## As5 Ga8 Sb3 [Cm], +1.5% uniaxial strain along [001]
DFT (PBE) results
cell parameter a: 13.86 Å
b-axis length: 4.179 Å
lattice parameter c: 14.74 Å
mass per unit volume: 5.124 g cm⁻³
nearest-neighbor distance averaged over all atoms: 2.529 Å
minimum distance from As to its nearest neighbors: 2.474 Å

## Fe1 Ni3 [R-3m], -2% biaxial strain in the (0001) plane
DFT (PBEsol) results
cell parameter a: 2.412 Å
lattice parameter c: 24.43 Å
mass per unit volume: 9.390 g cm⁻³
nearest-neighbor distance averaged over all atoms: 2.412 Å
minimum distance from Fe to its nearest neighbors: 2.412 Å
largest Fe–ligand distance in the first coordination shell: 2.465 Å

## As2 Ga1 In1 [P3m1], at 4 GPa
DFT (PBE) results
cell parameter a: 4.118 Å
lattice parameter c: 6.818 Å
mass per unit volume: 5.544 g cm⁻³
nearest-neighbor distance averaged over all atoms: 2.494 Å
avg. NN distance at the In site (4 neighbors): 2.584 Å

## Al1 Ga3 N4 [P3m1], at 10 GPa
DFT (PBEsol) results
cell parameter a: 3.115 Å
lattice parameter c: 10.12 Å
mass per unit volume: 5.707 g cm⁻³
nearest-neighbor distance averaged over all atoms: 1.895 Å
minimum distance from Al to its nearest neighbors: 1.867 Å
largest Al–ligand distance in the first coordination shell: 1.884 Å

## Co4 Ni2 Rh1 [R3m], -1.5% biaxial strain in the (0001) plane
DFT (PBE) results
cell parameter a: 2.510 Å
lattice parameter c: 43.51 Å
mass per unit volume: 9.570 g cm⁻³
nearest-neighbor distance averaged over all atoms: 2.485 Å
minimum distance from Rh to its nearest neighbors: 2.510 Å
largest Rh–ligand distance in the first coordination shell: 2.636 Å

## 24R-SiC [R3m], at 6 GPa
DFT (LDA) results
cell parameter a: 3.042 Å
lattice parameter c: 59.68 Å
mass per unit volume: 3.341 g cm⁻³
nearest-neighbor distance averaged over all atoms: 1.863 Å
minimum distance from C to its nearest neighbors: 1.862 Å
largest C–ligand distance in the first coordination shell: 1.870 Å
measured: SiC (27R, R3m) at ambient pressure: a = 3.073, c = 67.86 Å; SiC (α, P63mc) at ambient pressure: density = 3.2 g/cm³ (ceramic, sintered)

## Co2 Fe3 Ni1 [P4/mmm]
DFT (PBE) results
cell parameter a: 2.866 Å
lattice parameter c: 8.406 Å
mass per unit volume: 8.276 g cm⁻³
nearest-neighbor distance averaged over all atoms: 2.457 Å
minimum distance from Co to its nearest neighbors: 2.451 Å
largest Co–ligand distance in the first coordination shell: 2.866 Å

## Al1 Cu1 [P-1], -2% uniaxial strain along [001]
DFT (r2SCAN) results
cell parameter a: 4.070 Å
b-axis length: 6.340 Å
lattice parameter c: 6.206 Å
mass per unit volume: 5.546 g cm⁻³
nearest-neighbor distance averaged over all atoms: 2.430 Å
minimum distance from Al to its nearest neighbors: 2.368 Å
measured: unstrained Al1 Cu1 (body-centered orthorhombic): density = 5.13 g/cm³

## SnCSi6 [R3m]
DFT (PBE) results
cell parameter a: 7.521 Å
lattice parameter c: 9.340 Å
mass per unit volume: 3.258 g cm⁻³
nearest-neighbor distance averaged over all atoms: 2.178 Å
minimum distance from C to its nearest neighbors: 2.023 Å
largest C–ligand distance in the first coordination shell: 2.023 Å

## Al2 Ga1 In1 N4 [P-42m], at 5 GPa
DFT (PBE) results
cell parameter a: 4.556 Å
lattice parameter c: 4.548 Å
mass per unit volume: 5.180 g cm⁻³
nearest-neighbor distance averaged over all atoms: 1.942 Å
minimum distance from In to its nearest neighbors: 2.111 Å
largest In–ligand distance in the first coordination shell: 2.111 Å

## B1 C1 Nb1 V1 [R3m]
DFT (PBE) results
cell parameter a: 3.110 Å
lattice parameter c: 15.19 Å
mass per unit volume: 6.525 g cm⁻³
nearest-neighbor distance averaged over all atoms: 2.163 Å
minimum distance from C to its nearest neighbors: 2.134 Å
largest C–ligand distance in the first coordination shell: 2.216 Å

## SnGe2SiO8 [Imm2], at 8 GPa
DFT (r2SCAN) results
cell parameter a: 6.166 Å
b-axis length: 6.276 Å
lattice parameter c: 5.800 Å
mass per unit volume: 6.215 g cm⁻³
nearest-neighbor distance averaged over all atoms: 1.826 Å
minimum distance from Si to its nearest neighbors: 1.771 Å

## Cl2 O1 Sr2 [Cmmm], at 1.5 GPa
DFT (r2SCAN) results
cell parameter a: 5.004 Å
b-axis length: 13.51 Å
lattice parameter c: 3.446 Å
mass per unit volume: 3.737 g cm⁻³
nearest-neighbor distance averaged over all atoms: 2.681 Å
minimum distance from O to its nearest neighbors: 2.396 Å

## Mo1 O6 Re1 [P42_12]
DFT (LDA) results
cell parameter a: 5.255 Å
lattice parameter c: 7.511 Å
mass per unit volume: 6.054 g cm⁻³
nearest-neighbor distance averaged over all atoms: 1.851 Å

## Ir1 O4 Ru1 [P-42_1m], +1.5% biaxial strain in the (110) plane
DFT (r2SCAN) results
cell parameter a: 4.510 Å
lattice parameter c: 6.390 Å
mass per unit volume: 9.130 g cm⁻³
nearest-neighbor distance averaged over all atoms: 1.966 Å
minimum distance from O to its nearest neighbors: 1.938 Å
largest O–ligand distance in the first coordination shell: 2.031 Å

## In4 Ni1 [Ccce], +1% biaxial strain in the (001) plane
DFT (PBE) results
cell parameter a: 6.324 Å
b-axis length: 12.32 Å
lattice parameter c: 6.189 Å
mass per unit volume: 7.136 g cm⁻³
nearest-neighbor distance averaged over all atoms: 2.716 Å
minimum distance from In to its nearest neighbors: 2.716 Å

## orthorhombic calcium dibromide, +2.4% biaxial strain in the (100) plane
DFT (PBEsol) results
cell parameter a: 6.320 Å
b-axis length: 7.015 Å
lattice parameter c: 4.408 Å
mass per unit volume: 3.397 g cm⁻³
nearest-neighbor distance averaged over all atoms: 2.893 Å
minimum distance from Ca to its nearest neighbors: 2.893 Å
measured: CaBr2 (Pnnm): a = 6.584, b = 6.871, c = 4.342 Å (diffraction, on the paper's own axes); unstrained CaBr2 (Pnnm): density = 3.35 g/cm³ (298 K)

## Ba2 S6 Sb1 Sc1 [Fm-3m]
DFT (LDA) results
cell parameter a: 9.800 Å
mass per unit volume: 4.473 g cm⁻³
nearest-neighbor distance averaged over all atoms: 2.647 Å

## Fe2 Ge2 Nb1 [Pbcm]
DFT (PBE) results
cell parameter a: 7.498 Å
b-axis length: 7.266 Å
lattice parameter c: 5.105 Å

## Ag3 In1 O2 [Cmce], -1% biaxial strain in the (100) plane
DFT (PBEsol) results
cell parameter a: 6.412 Å
b-axis length: 7.687 Å
lattice parameter c: 9.023 Å
mass per unit volume: 7.026 g cm⁻³
nearest-neighbor distance averaged over all atoms: 2.085 Å
minimum distance from Ag to its nearest neighbors: 2.041 Å

## Hf2 S1 Se2 Te1 [P3m1], at 1 GPa
PBE+D3(BJ) results
cell parameter a: 3.688 Å
lattice parameter c: 12.16 Å
mass per unit volume: 7.820 g cm⁻³
nearest-neighbor distance averaged over all atoms: 2.651 Å
minimum distance from Hf to its nearest neighbors: 2.544 Å
largest Hf–ligand distance in the first coordination shell: 2.867 Å

## CaCd2As2 [P-3m1], -1.5% biaxial strain in the (0001) plane
DFT (PBE) results
cell parameter a: 4.385 Å
lattice parameter c: 7.303 Å
mass per unit volume: 5.663 g cm⁻³
nearest-neighbor distance averaged over all atoms: 2.781 Å
minimum distance from Ca to its nearest neighbors: 3.058 Å
largest Ca–ligand distance in the first coordination shell: 3.058 Å
measured: unstrained CaCd2As2 (CaAl2Si2 type, P-3m1): density = 5.74 g/cm³ (X-ray density, X-ray diffraction); unstrained CaCd2As2 (P-3m1): a = 4.391, c = 7.184 Å

## Sn2SSe3 [P2/m]
PBE+D3(BJ) results
cell parameter a: 6.570 Å
b-axis length: 3.800 Å
lattice parameter c: 11.94 Å
mass per unit volume: 5.641 g cm⁻³
nearest-neighbor distance averaged over all atoms: 2.683 Å
β (conventional cell): 90.08 °

## Mo2ReS5Se, sheet, +2% uniaxial strain along a shortest lattice vector
DFT (PBEsol) results
cell parameter a: 3.206 Å
b-axis length: 16.59 Å
nearest-neighbor distance averaged over all atoms: 2.386 Å
out-of-plane distance between the outermost atoms: 3.215 Å
minimum distance from Re to its nearest neighbors: 2.344 Å
largest Re–ligand distance in the first coordination shell: 2.525 Å